Computed values

* Sb2Se2Te in R3m, no. 160, -3% uniaxial deformation along [0001]: HSE06+D3(BJ) volume 27 Å^3/atom; vs experiment: unstrained Sb2Se2Te (R3m): volume 28.79 Å³/atom (diffraction)
* Cs2RbNa3As2 in R-3m: OFR2 volume 39 Å^3/atom
* HfSeTe in P3m1, at 3 GPa: sX-LDA volume 24 Å^3/atom
* GePb2SiC3Sn in P1, no. 1: HSEsol volume 17 Å^3/atom
* Li5HF4 in R-3m, no. 166, (0001) plane strained biaxially by +1%: PET-MAD-S 1.6 (machine-learned potential) volume 8 Å^3/atom
* zircon-type ScVO4 in I41/amd: GAM volume 12 Å^3/atom; vs experiment: volume 11.72 Å³/atom (diffraction)
* Cd2SnGeAs4 in I-4: DFT-LDA volume 26 Å^3/atom
* HfZnNiAl in F-43m, no. 216: r2SCAN meta-GGA volume 15 Å^3/atom
* Ba2AuCu in R3m, -1.2% uniaxial strain along [1-100]: HSEsol volume 37 Å^3/atom
* Sr4CoAu in P4/mmm: HSE06 hybrid DFT volume 40 Å^3/atom
* Ca2MgTe3 in P-3m1: SevenNet-0 (machine-learned potential) volume 31 Å^3/atom
* Nb2WO8 in Cm, no. 8: DFT (PBEsol) volume 14 Å^3/atom
* CdZn3S4 in Pmm2: DFT (PBEsol) volume 20 Å^3/atom
* vanadium tetraphosphide in C2/c, no. 15: DFT-LDA volume 15 Å^3/atom
* InGa3P4 in P3m1, no. 156: r²SCAN+D3(BJ) volume 21 Å^3/atom
* stannite Cu2HgSnS4: PET-OMat-S (machine-learned potential) volume 22 Å^3/atom
* TaZr3C2N2 in Cmmm, no. 65: r2SCAN meta-GGA volume 12 Å^3/atom
* MoNi3 in Pmmm, no. 47: rSCAN volume 12 Å^3/atom; vs experiment: MoNi3 (Pmmn): volume 11.90 Å³/atom (diffraction)
* Rb2HfBr4I2 in C2/m, no. 12: PET-MAD-S 1.6 (machine-learned potential) volume 38 Å^3/atom
* InAl3P4 in P-4m2, no. 115: r2SCAN meta-GGA volume 22 Å^3/atom
* CdBe3SeTe3 in R3m, no. 160, at 2 GPa: PET-OMAD-S (machine-learned potential) volume 23 Å^3/atom
* SnBr2I2 in C2/c: rVV10 volume 39 Å^3/atom
* Al2SbAs in P4/mmm, no. 123, +1.2% uniaxial deformation along [110]: DFT (PBEsol) volume 21 Å^3/atom
* In3AlN3As in Cm, no. 8: HSE06 hybrid DFT volume 17 Å^3/atom
* Zr2N in P-3m1, no. 164: TM volume 16 Å^3/atom
* double perovskite MgLa2GeO6, at 10 GPa: HSE06 hybrid DFT volume 11 Å^3/atom
* Cu2Ga4As2Se3S in C2, no. 5: DFT (PBEsol) volume 21 Å^3/atom
* KRb3Sr4Bi4 in I4mm: optPBE-vdW volume 47 Å^3/atom
* NbGaF6 in P312, +0.8% biaxial strain in the (0001) plane: rMS-RPBEl volume 21 Å^3/atom
* Hg2Zn3S3Se2 in R3m: DFT (PBEsol) volume 23 Å^3/atom
* Mg4Zn2In in R-3m, no. 166: DFT (PBEsol) volume 20 Å^3/atom
* Lu4Pt4AlGa in C2/m, no. 12: DFT (PBEsol) volume 19 Å^3/atom